Simulation summary

According to mBJ, ordered Sn0.25Ge0.75O2 (C2/m, No. 12) has a calculated energy gap of 3.1 eV.
According to DFT (PBEsol), cubic strontium zirconate has a calculated energy gap of 3.3 eV.
According to PBEsol+D3(BJ), ilmenite-type zinc metagermanate (at 1.5 gigapascals) has a calculated energy gap of 2.3 eV.
At the WC level, rutile tin dioxide shows a calculated energy gap of 0.9 eV. In the lab, it shows a band gap of 3.5 eV (approximate).
At the DFT-LDA level, Ge2OF2 (C2/m, No. 12) ((001) in-plane biaxial strain of -1.5%, no out-of-plane cell relaxation) shows a calculated energy gap of 2.9 eV.
At the rev-vdW-DF2 level, W3NbS7Se (P3m1) shows a calculated energy gap of 0.0 eV.
According to DFT (PBE), Hg2Cd2O3S (P4/mmm, No. 123) has a calculated energy gap of 0.0 eV.
At the SCAN level, Mn6Pt5Cu (Pmmm, No. 47) shows a calculated energy gap of 0.0 eV.
According to r2SCAN meta-GGA, Ba2TiSnO6 (P4/mmm, No. 123) has a calculated energy gap of 2.2 eV.
According to DFT (PBE), Cd3SSeTe (Imm2, No. 44) has a calculated energy gap of 0.4 eV.
At the rev-vdW-DF2 level, a sheet of GeP shows a calculated energy gap of 1.7 eV.
At the PBEsol0 level, ordered Sc0.75In0.25N (Pmmm, No. 47) (applied [100]–[010] shear of +3%) shows a calculated energy gap of 2.4 eV.
According to DFT (PBEsol), ordered Ge0.25Si0.75O2 (P3, No. 143) (ε_biax = -2.4% in the (0001) plane) has a calculated energy gap of 4.7 eV.
At the HSE06@PBE level, In4Al4As7Sb (Pm, No. 6) ((001) in-plane biaxial strain of +1%, no out-of-plane cell relaxation) shows a calculated energy gap of 0.8 eV.
At the DFT (PBE) level, SrMg2 (P63/mmc, No. 194) shows a calculated energy gap of 0.0 eV.
According to HSE06 hybrid DFT, tetragonal PbTiO3 (P4mm) (-2% biaxial strain in the (110) plane) has a calculated energy gap of 2.8 eV.
At the DFT-LDA level, Sc2CO (R-3m, No. 166) ((0001) in-plane biaxial strain of +1.6%, no out-of-plane cell relaxation) shows a calculated energy gap of 0.0 eV.
According to DFT (PBEsol), Ta3TiSi8 (C222, No. 21) (+2.4% uniaxial deformation along [010], cell otherwise fixed) has a calculated energy gap of 0.0 eV.
According to PW91, MgZnO2 (P4/mmm) (-3% biaxial strain in the (001) plane) has a calculated energy gap of 1.8 eV. In experiments on MgZnO2 (alloy, P63mc), the band gap is 4.5 eV (film).
At the r2SCAN meta-GGA level, Fe3CoNi8 (P2/m, No. 10) (ε_biax = +1.5% in the (010) plane) shows a calculated energy gap of 0.0 eV.
At the DFT (PBEsol) level, Cu2Mn2AsSb (P4mm) (+2.4% uniaxial strain along [001]) (remark: not the ground state) shows a calculated energy gap of 0.0 eV.
According to PBE0@PBE, cristobalite-type germanium dioxide (P41212, No. 92) (-0.5% axial strain in the [110] direction) has a calculated energy gap of 6.1 eV. Experimentally, unstrained GeO2 (rutile, P42/mnm) has a band gap of 4.68 eV (10 K, optical absorption).
At the HSE06@PBE level, GeSi2O6 (C2, No. 5) (+1% axial strain in the [010] direction) shows a calculated energy gap of 6.5 eV.
According to PBE0@PBE, Zn4SiGe3N8 (P1) (+2.4% uniaxial strain along [010]) has a calculated energy gap of 4.1 eV.